When unstrained TiSi (Pnma) is measured, the band gap is 0 eV (metallic, no gap). When FeB-type TiSi (space group Pnma, No. 62) (strained +2.25% in shear between [100] and [010]) is calculated with GGA-PBEsol, the calculated band gap E<sub>g</sub> is 0.00 eV.
Experiment gives unstrained GaSe (P63/mmc) a band gap of 1.98 eV (295 K, optical absorption). We ran LDA on beta-GaSe (space group P63/mmc) (+0.75% uniaxial strain along [1-100]) and found that its calculated band gap E<sub>g</sub> is 0.75 eV.
We ran B3LYP on γ-H<sub>4</sub>NBr (space group P4/nmm, No. 129) (+0.75% [100] uniaxial strain) (remark: doubtful: the step to a band edge, which was taken from another method's bands, may not hold here) and found that its calculated band gap E<sub>g</sub> is 5.87 eV.
When GaCl<sub>2</sub>I (space group C2/m, No. 12) is calculated with CAM-B3LYP, the calculated band gap E<sub>g</sub> is 6.81 eV.
In the lab, unstrained Ga2O3 (C2/m) shows a band gap of 4.9 eV (bulk). When monoclinic Ga<sub>2</sub>O<sub>3</sub> (+3% equibiaxial strain in (010)) is calculated with GGA-PBEsol, the calculated band gap E<sub>g</sub> is 1.83 eV.
We ran HSE12s on MgZrZn (space group P4/nmm) and found that its calculated band gap E<sub>g</sub> is 0.00 eV.
We ran HSE on Pb4Mg2S3Se3 (space group C2/m) (on the lattice of Pb4Cd2S3Se3) and found that its calculated band gap E<sub>g</sub> is 1.29 eV.
When Al<sub>7</sub>P<sub>2</sub>As<sub>3</sub>Sb<sub>2</sub> (space group R3m, No. 160) is calculated with TASK, the calculated band gap E<sub>g</sub> is 1.20 eV.
We ran HSE on InGaAlBN4 (space group I-4) and found that its calculated band gap E<sub>g</sub> is 3.14 eV.
We ran HSE on Lu<sub>2</sub>Y<sub>2</sub>GaN<sub>5</sub> (space group R-3m, No. 166) (using the Lu<sub>2</sub>In<sub>2</sub>GaN<sub>5</sub> cell parameters) and found that its calculated band gap E<sub>g</sub> is 1.20 eV.
Experimentally, CaSnO3 (orthorhombic perovskite) has a band gap of 4.4 eV. When CaSnO<sub>3</sub> (space group C2/m, No. 12) is calculated with r2SCAN+D3(BJ), the calculated band gap E<sub>g</sub> is 2.98 eV.
Experimentally, unstrained ZnSiP2 (chalcopyrite, I-42d) has a band gap of 2.07 eV (298 K, pseudodirect, possibly indirect). We ran LDA on chalcopyrite ZnSiP<sub>2</sub> (space group I-42d, No. 122) (+0.8% [100] uniaxial strain) and found that its calculated band gap E<sub>g</sub> is 1.16 eV.
We ran HSE on GaAl<sub>7</sub>N<sub>4</sub>As<sub>4</sub> (space group R3m, No. 160) and found that its calculated band gap E<sub>g</sub> is 0.00 eV.
We ran revTPSS on Mg<sub>2</sub>CdZnO<sub>4</sub> (space group R-3m, No. 166) (pressurized to 10 GPa) and found that its calculated band gap E<sub>g</sub> is 2.06 eV.
When WRu<sub>2</sub>Ni (space group P4/mmm, No. 123) (+2% [001] uniaxial strain) is calculated with HSE, the calculated band gap E<sub>g</sub> is 0.00 eV.
Measurements on AgGaSe2 (chalcopyrite, I-42d) find a band gap of 1.8 eV (298 K). When AgGaSe<sub>2</sub> (space group P4<sub>2</sub>/m, No. 84) is calculated with mTASK, the calculated band gap E<sub>g</sub> is 3.27 eV.